Simulation summary

Within DFT-r2SCAN, Y$_{5}$In$_{2}$Bi (I4/mcm) (remark: metallic, and in good metals electrons carry most of the heat) is found to have a Pugh's ductility index (B/G) of 2.01, a longitudinal sound velocity v$_{L}$ of 3.92 km s⁻¹, a v$_{t}$ of 2.14 km s⁻¹, a v$_{m}$ of 2.39 km s⁻¹, a characteristic Debye temperature Θ of 231 K and a minimum phonon thermal conductivity of 0.48 W/mK.
Within DFT-r2SCAN, Ba$_{2}$AgAu$_{3}$Al$_{4}$ (P-4m2) (remark: metallic, and in good metals electrons carry most of the heat) is found to have a Pugh's ductility index (B/G) of 3.29, a longitudinal sound velocity v$_{L}$ of 3.53 km s⁻¹, a v$_{t}$ of 1.64 km s⁻¹, a v$_{m}$ of 1.85 km s⁻¹, a characteristic Debye temperature Θ of 194 K and a minimum phonon thermal conductivity of 0.47 W/mK.
Within DFT-r2SCAN, delta-Al(OH)$_{3}$ is found to have a Pugh's ductility index (B/G) of 1.07, a longitudinal sound velocity v$_{L}$ of 9.01 km s⁻¹, a v$_{t}$ of 5.82 km s⁻¹, a v$_{m}$ of 6.39 km s⁻¹, a characteristic Debye temperature Θ of 1009 K and a minimum phonon thermal conductivity of 3.2 W/mK.
LaInS3 (Pnma) was studied in DFT-r2SCAN, where its Pugh's ductility index (B/G) equals 2.03, its longitudinal sound velocity v$_{L}$ equals 5.02 km s⁻¹, its v$_{t}$ equals 2.73 km s⁻¹, its v$_{m}$ equals 3.05 km s⁻¹, its characteristic Debye temperature Θ equals 323 K and its minimum phonon thermal conductivity equals 0.74 W/mK.
Within DFT-r2SCAN, Y$_{3}$P$_{2}$Te (P-3m1) (remark: metallic, and in good metals electrons carry most of the heat) is found to have a Pugh's ductility index (B/G) of 1.47, a longitudinal sound velocity v$_{L}$ of 5.52 km s⁻¹, a v$_{t}$ of 3.29 km s⁻¹, a v$_{m}$ of 3.65 km s⁻¹, a characteristic Debye temperature Θ of 372 K and a minimum phonon thermal conductivity of 0.79 W/mK.
Within r2SCAN+rVV10, C2PN3Cl4 (Cmcm) is found to have a Pugh's ductility index (B/G) of 2.43, a longitudinal sound velocity v$_{L}$ of 3.05 km s⁻¹, a v$_{t}$ of 1.57 km s⁻¹, a v$_{m}$ of 1.76 km s⁻¹, a characteristic Debye temperature Θ of 197 K and a minimum phonon thermal conductivity of 0.48 W/mK.
Within DFT-r2SCAN, Ti$_{4}$AlC$_{2}$Sb (P-6m2) (remark: metallic, and in good metals electrons carry most of the heat) is found to have a Pugh's ductility index (B/G) of 1.47, a longitudinal sound velocity v$_{L}$ of 7.27 km s⁻¹, a v$_{t}$ of 4.34 km s⁻¹, a v$_{m}$ of 4.81 km s⁻¹, a characteristic Debye temperature Θ of 588 K and a minimum phonon thermal conductivity of 1.5 W/mK.
Within DFT-r2SCAN, La$_{2}$AgIn$_{2}$ (C2/m) (remark: metallic, and in good metals electrons carry most of the heat) is found to have a Pugh's ductility index (B/G) of 2.28, a longitudinal sound velocity v$_{L}$ of 3.49 km s⁻¹, a v$_{t}$ of 1.84 km s⁻¹, a v$_{m}$ of 2.05 km s⁻¹, a characteristic Debye temperature Θ of 199 K and a minimum phonon thermal conductivity of 0.42 W/mK.
Within DFT-r2SCAN, ordered Ta$_{1.5}$Nb$_{0.5}$InC (P3m1) (remark: metallic, and in good metals electrons carry most of the heat) is found to have a Pugh's ductility index (B/G) of 1.67, a longitudinal sound velocity v$_{L}$ of 5.27 km s⁻¹, a v$_{t}$ of 3.04 km s⁻¹, a v$_{m}$ of 3.38 km s⁻¹, a characteristic Debye temperature Θ of 402 K and a minimum phonon thermal conductivity of 1.0 W/mK.
Nd$_{2}$BiO$_{2}$ (I4/mmm) was studied in DFT-r2SCAN (remark: metallic, and in good metals electrons carry most of the heat), where its Pugh's ductility index (B/G) equals 2.08, its longitudinal sound velocity v$_{L}$ equals 3.81 km s⁻¹, its v$_{t}$ equals 2.06 km s⁻¹, its v$_{m}$ equals 2.30 km s⁻¹, its characteristic Debye temperature Θ equals 243 K and its minimum phonon thermal conductivity equals 0.55 W/mK.
Cr2ZrS4 (C2/m) was studied in DFT-r2SCAN (remark: metallic, and in good metals electrons carry most of the heat), where its Pugh's ductility index (B/G) equals 1.66, its longitudinal sound velocity v$_{L}$ equals 5.74 km s⁻¹, its v$_{t}$ equals 3.32 km s⁻¹, its v$_{m}$ equals 3.68 km s⁻¹, its characteristic Debye temperature Θ equals 414 K and its minimum phonon thermal conductivity equals 0.98 W/mK.
Within r2SCAN+rVV10, C2H2BrN3Zn (P21/c) is found to have a Pugh's ductility index (B/G) of 2.57, a longitudinal sound velocity v$_{L}$ of 2.91 km s⁻¹, a v$_{t}$ of 1.47 km s⁻¹, a v$_{m}$ of 1.65 km s⁻¹, a characteristic Debye temperature Θ of 201 K and a minimum phonon thermal conductivity of 0.54 W/mK.
Within DFT-r2SCAN, Ni$_{8}$PdS$_{8}$ (Fm-3m) (remark: metallic, and in good metals electrons carry most of the heat) is found to have a Pugh's ductility index (B/G) of 3.75, a longitudinal sound velocity v$_{L}$ of 5.13 km s⁻¹, a v$_{t}$ of 2.27 km s⁻¹, a v$_{m}$ of 2.57 km s⁻¹, a characteristic Debye temperature Θ of 308 K and a minimum phonon thermal conductivity of 0.88 W/mK.
CaLaNi8C2 (P6/mmm) was studied in DFT-r2SCAN (remark: metallic, and in good metals electrons carry most of the heat), where its Pugh's ductility index (B/G) equals 2.82, its longitudinal sound velocity v$_{L}$ equals 5.52 km s⁻¹, its v$_{t}$ equals 2.71 km s⁻¹, its v$_{m}$ equals 3.04 km s⁻¹, its characteristic Debye temperature Θ equals 393 K and its minimum phonon thermal conductivity equals 1.1 W/mK.
Within DFT-r2SCAN, SrLa2Ru (P-3m1) (remark: metallic, and in good metals electrons carry most of the heat) is found to have a Pugh's ductility index (B/G) of 2.24, a longitudinal sound velocity v$_{L}$ of 2.69 km s⁻¹, a v$_{t}$ of 1.42 km s⁻¹, a v$_{m}$ of 1.59 km s⁻¹, a characteristic Debye temperature Θ of 141 K and a minimum phonon thermal conductivity of 0.27 W/mK.
Within DFT-r2SCAN, RhPdZnSn (I-4m2) (remark: metallic, and in good metals electrons carry most of the heat) is found to have a Pugh's ductility index (B/G) of 4.36, a longitudinal sound velocity v$_{L}$ of 4.53 km s⁻¹, a v$_{t}$ of 1.90 km s⁻¹, a v$_{m}$ of 2.15 km s⁻¹, a characteristic Debye temperature Θ of 257 K and a minimum phonon thermal conductivity of 0.75 W/mK.
Within DFT-r2SCAN, Ru$_{2}$CeP$_{2}$ (I4/mmm, #139) (remark: metallic, and in good metals electrons carry most of the heat) is found to have a Pugh's ductility index (B/G) of 1.38, a longitudinal sound velocity v$_{L}$ of 5.77 km s⁻¹, a v$_{t}$ of 3.50 km s⁻¹, a v$_{m}$ of 3.87 km s⁻¹, a characteristic Debye temperature Θ of 456 K and a minimum phonon thermal conductivity of 1.1 W/mK.
La4GeBiTe2 (P2/m) was studied in r2SCAN+rVV10 (remark: metallic, and in good metals electrons carry most of the heat), where its Pugh's ductility index (B/G) equals 1.77, its longitudinal sound velocity v$_{L}$ equals 3.88 km s⁻¹, its v$_{t}$ equals 2.21 km s⁻¹, its v$_{m}$ equals 2.45 km s⁻¹, its characteristic Debye temperature Θ equals 226 K and its minimum phonon thermal conductivity equals 0.44 W/mK.
Within r2SCAN+rVV10, Sr$_{8}$AuP$_{5}$ (I-4) is found to have a Pugh's ductility index (B/G) of 1.61, a longitudinal sound velocity v$_{L}$ of 4.18 km s⁻¹, a v$_{t}$ of 2.43 km s⁻¹, a v$_{m}$ of 2.70 km s⁻¹, a characteristic Debye temperature Θ of 264 K and a minimum phonon thermal conductivity of 0.54 W/mK.
Sr$_{2}$InBi$_{4}$ (I4/mmm) was studied in r2SCAN+rVV10 (remark: metallic, and in good metals electrons carry most of the heat), where its Pugh's ductility index (B/G) equals 1.95, its longitudinal sound velocity v$_{L}$ equals 2.95 km s⁻¹, its v$_{t}$ equals 1.63 km s⁻¹, its v$_{m}$ equals 1.81 km s⁻¹, its characteristic Debye temperature Θ equals 167 K and its minimum phonon thermal conductivity equals 0.33 W/mK.
Within DFT-r2SCAN, Tb$_{2}$Al$_{3}$Si$_{2}$ (C2/m) (remark: metallic, and in good metals electrons carry most of the heat) is found to have a Pugh's ductility index (B/G) of 1.30, a longitudinal sound velocity v$_{L}$ of 5.77 km s⁻¹, a v$_{t}$ of 3.56 km s⁻¹, a v$_{m}$ of 3.92 km s⁻¹, a characteristic Debye temperature Θ of 437 K and a minimum phonon thermal conductivity of 1.0 W/mK.
Within DFT-r2SCAN, scheelite-type RbReO$_{4}$ is found to have a Pugh's ductility index (B/G) of 2.11, a longitudinal sound velocity v$_{L}$ of 2.72 km s⁻¹, a v$_{t}$ of 1.47 km s⁻¹, a v$_{m}$ of 1.64 km s⁻¹, a characteristic Debye temperature Θ of 183 K and a minimum phonon thermal conductivity of 0.45 W/mK.
rhombohedral CoZrF$_{6}$ was studied in r2SCAN+U, where its Pugh's ductility index (B/G) equals 0.51, its longitudinal sound velocity v$_{L}$ equals 3.27 km s⁻¹, its v$_{t}$ equals 2.41 km s⁻¹, its v$_{m}$ equals 2.59 km s⁻¹, its characteristic Debye temperature Θ equals 312 K and its minimum phonon thermal conductivity equals 0.74 W/mK.
MnIn$_{2}$Se$_{3}$S (P1) was studied in r2SCAN+rVV10, where its Pugh's ductility index (B/G) equals 2.09, its longitudinal sound velocity v$_{L}$ equals 3.39 km s⁻¹, its v$_{t}$ equals 1.83 km s⁻¹, its v$_{m}$ equals 2.05 km s⁻¹, its characteristic Debye temperature Θ equals 203 K and its minimum phonon thermal conductivity equals 0.44 W/mK.
Y$_{2}$AgBi$_{4}$ (P-4m2) was studied in r2SCAN+rVV10 (remark: metallic, and in good metals electrons carry most of the heat), where its Pugh's ductility index (B/G) equals 2.48, its longitudinal sound velocity v$_{L}$ equals 3.23 km s⁻¹, its v$_{t}$ equals 1.66 km s⁻¹, its v$_{m}$ equals 1.85 km s⁻¹, its characteristic Debye temperature Θ equals 181 K and its minimum phonon thermal conductivity equals 0.39 W/mK.
Within r2SCAN+rVV10, In$_{2}$Te$_{3}$ (Imm2) is found to have a Pugh's ductility index (B/G) of 1.81, a longitudinal sound velocity v$_{L}$ of 2.77 km s⁻¹, a v$_{t}$ of 1.56 km s⁻¹, a v$_{m}$ of 1.74 km s⁻¹, a characteristic Debye temperature Θ of 156 K and a minimum phonon thermal conductivity of 0.30 W/mK. In the lab, In2Te3 (F-43m) shows a longitudinal speed of sound of 2.56 km/s. In the lab, In2Te3 (α, F-43m) shows a Debye temperature of 159 K (polycrystal, from elastic constants, sound velocities).
Within DFT-r2SCAN, Sc3Zr2Al (Cmmm) (remark: metallic, and in good metals electrons carry most of the heat) is found to have a Pugh's ductility index (B/G) of 1.70, a longitudinal sound velocity v$_{L}$ of 5.57 km s⁻¹, a v$_{t}$ of 3.20 km s⁻¹, a v$_{m}$ of 3.55 km s⁻¹, a characteristic Debye temperature Θ of 375 K and a minimum phonon thermal conductivity of 0.84 W/mK.
Within DFT-r2SCAN, NbFeGe2 (P4/nmm) (remark: metallic, and in good metals electrons carry most of the heat) is found to have a Pugh's ductility index (B/G) of 1.79, a longitudinal sound velocity v$_{L}$ of 5.83 km s⁻¹, a v$_{t}$ of 3.30 km s⁻¹, a v$_{m}$ of 3.67 km s⁻¹, a characteristic Debye temperature Θ of 440 K and a minimum phonon thermal conductivity of 1.1 W/mK.
Within DFT-r2SCAN, DyIrSi$_{3}$ (I4mm) (remark: metallic, and in good metals electrons carry most of the heat) is found to have a Pugh's ductility index (B/G) of 2.14, a longitudinal sound velocity v$_{L}$ of 5.15 km s⁻¹, a v$_{t}$ of 2.76 km s⁻¹, a v$_{m}$ of 3.08 km s⁻¹, a characteristic Debye temperature Θ of 357 K and a minimum phonon thermal conductivity of 0.90 W/mK.
Within DFT-r2SCAN, LaV$_{2}$Al$_{20}$ (Fd-3m) (remark: metallic, and in good metals electrons carry most of the heat) is found to have a Pugh's ductility index (B/G) of 1.46, a longitudinal sound velocity v$_{L}$ of 7.42 km s⁻¹, a v$_{t}$ of 4.44 km s⁻¹, a v$_{m}$ of 4.92 km s⁻¹, a characteristic Debye temperature Θ of 575 K and a minimum phonon thermal conductivity of 1.4 W/mK. Measurements on it find a Debye temperature of 430 K (CeCr2Al20-type cubic, powder, calorimetric, heat capacity).
AgGa$_{5}$Se$_{8}$ (C2) was studied in DFT-r2SCAN, where its Pugh's ductility index (B/G) equals 1.82, its longitudinal sound velocity v$_{L}$ equals 3.69 km s⁻¹, its v$_{t}$ equals 2.08 km s⁻¹, its v$_{m}$ equals 2.31 km s⁻¹, its characteristic Debye temperature Θ equals 235 K and its minimum phonon thermal conductivity equals 0.51 W/mK.
Within r2SCAN+U, Sr3CoFe2O9 (C2/m) (remark: metallic, and in good metals electrons carry most of the heat) is found to have a Pugh's ductility index (B/G) of 1.59, a longitudinal sound velocity v$_{L}$ of 7.01 km s⁻¹, a v$_{t}$ of 4.10 km s⁻¹, a v$_{m}$ of 4.55 km s⁻¹, a characteristic Debye temperature Θ of 601 K and a minimum phonon thermal conductivity of 1.7 W/mK.